formula  space group  system  method  remark  result  expt.
monoclinic In2GaAl2P5  Cm, no. 8  neutral native Al interstitial (Al_i), 30-atom cell  r2SCAN  doubtful  total magnetization of the cell 0.248 μ_B; highest spin moment of any atom 0.013 μ_B  -
Lu3In2N5  C2/m  neutral N vacancy (site 1 of 3), 30-atom cell, from the pure elements  LDA  doubtful  E_form 3.5 eV  -
Mg2ZnO3  P-3m1  (10-10) surface, 5.2 Å film  HSE06@PBE  -  electron affinity χ 4.0 eV  -
hexagonal TiSiC2  P63mc, no. 186  -  PBE  -  lattice parameter along the a axis 3.237 Å; c-axis length 10.42 Å  -
Mo6TlSe8  R-3  -  SCAN  -  average DOS within approximately ±0.4 eV of the Fermi level 0.437 states/eV per atom  -
tetragonal TiTa2N3  I4/mmm, no. 139  neutral Ti antisite on the Ta site (Ti_Ta), 30-atom cell, from the pure elements  PBEsol  -  E_form -1.9 eV  -
bcc Fe  Im-3m, no. 229  -  PBE  -  average DOS within approximately ±0.4 eV of the Fermi level 0.934 states/eV per atom; spin polarisation of the electronic states near the Fermi level 30.84 %; VRH shear modulus G 82.62 GPa; C11 275.0 GPa; highest spin moment of any atom 2.196 μ_B; isotropic Poisson ratio (VRH) 0.309  shear modulus 80 GPa (α, 298 K), C11 226 GPa (α, 298 K), ordered moment 2.18 μB (for Fe, net of 3d and 4s parts, neutron diffraction), Poisson's ratio 0.29 (polycrystal, 295 K)
tetragonal GeSc2Te4  I-4m2, no. 119  Sn incorporated on the Sc sublattice (Sn_Sc) (site 2 of 2), 1 in 10  PBE  -  mean distance between the dopant and its 6 nearest neighbours 3.103 Å  -
cubic Ca3Rh4Sn13  Pm-3n, no. 223  -  PBEsol  doubtful: it includes the strain energy of another functional's geometry  enthalpy of formation -0.5 eV atom⁻¹  -
Cd4S3Se  P-43m  Sb substituting for S, 1 in 12  PBE  doubtful: the moment doesn't fit the electron count, so bands are partly filled on this k-mesh  total magnetization of the cell 0.556 μ_B; highest spin moment of any atom 0.112 μ_B  -
BaCa2NSb  P4/mmm  -  PBEsol  -  enthalpy of formation -1.2 eV atom⁻¹  -
L10 AgPd  P4/mmm  -  PBE  -  average DOS within approximately ±0.4 eV of the Fermi level 0.535 states/eV per atom; isotropically averaged Drude plasma energy 6.920 eV; bare in-plane plasma frequency ω_p,ab 7.135 eV; unscreened plasma frequency along c 6.469 eV; ρ × λ (directional average) 9.139 10⁻¹⁶ Ω m²; basal-plane ρλ 8.220 10⁻¹⁶ Ω m²  -